compound & space group & case & theory & remark & result & experimental value \\
\hline
rhombohedral O₃SrTi & R3m, No. 160 & - & PBEsol+U & doubtful & atomic volume 11.9 A^3/atom & O3SrTi (Pm-3m): volume = 11.91 Å³/atom (diffraction) \\
cubic B₁₂Th & Fm-3m, No. 225 & under 2.5 GPa & PBEsol & - & mean density of states in a window of roughly ±0.4 eV centred on E_F 0.128 states/eV per atom & - \\
GaMgInO4 & R3m & - & PBEsol & without LO-TO splitting & highest-frequency Γ mode without LO–TO splitting 645 1/cm & - \\
hexagonal Br₃Zr & P6₃/mcm, No. 193 & +2.4% (11-20) biaxial strain & PBE+D3(BJ) & doubtful & mean density of states in a window of roughly ±0.2 eV centred on E_F 0.431 states/eV per atom & - \\
Au & Fm-3m & - & r²SCAN & - & atomic volume 17.6 A^3/atom & volume = 16.96 Å³/atom (diffraction) \\
AgF & Pm-3m & +1% biaxial strain in the (001) plane & SCAN & - & atomic volume 13.2 A^3/atom & unstrained AgF (Fm-3m): volume = 14.89 Å³/atom (diffraction) \\
TaWMoC3 & P3m1 & - & MACE-MPA-0 (machine-learned potential) & without LO-TO splitting & highest-frequency Γ mode without LO–TO splitting 577 1/cm & - \\
monoclinic GeHfO₄ & P2/c, No. 13 & - & PBEsol & doubtful: it includes the strain energy of another functional's geometry & formation energy per atom -2.68 eV atom⁻¹ & - \\
Hf2SnSiO8 & I-4m2 & -3% biaxial strain in the (001) plane & LAK & - & hole conductivity effective mass (directional harmonic mean) 1.464 m₀; strain energy E_s 28.54 meV/atom; half-trace of the in-plane stress tensor (compression negative) -12.64 GPa & - \\
trigonal CdHgS₂ & P3m1, No. 156 & +1.6% (10-10) biaxial strain & PBE & - & calculated smallest direct gap 0.179 eV & - \\
orthorhombic GeNiPtSi & Pmn2₁, No. 31 & under +1.5% shear between [100] and [010] & r²SCAN & doubtful: it includes the strain energy of another functional's geometry & strain energy E_s 0.839 meV/atom & - \\
tetragonal C₂La & - & - & PBE+D3(BJ) & without LO-TO splitting & highest-frequency Γ mode without LO–TO splitting 1673 1/cm & - \\
tetragonal NbO₅Ta & I4mm, No. 107 & - & r²SCAN & doubtful: it includes the strain energy of another functional's geometry & formation energy per atom -2.76 eV atom⁻¹ & - \\
tetragonal MoNiO₆Sr₂ & I4/m, No. 87 & - & PBE+U & - & total magnetic moment per atom 0.00 μB per atom & - \\
orthorhombic AlGaMgO₄ & Imma, No. 74 & -1% (001) biaxial strain & PBE & doubtful & hole conductivity effective mass (directional harmonic mean) 1.797 m₀ & - \\
trigonal N₃Sc₂Y & P-3m1, No. 164 & - & r²SCAN & doubtful: it includes the strain energy of another functional's geometry & formation energy per atom -2.10 eV atom⁻¹ & - \\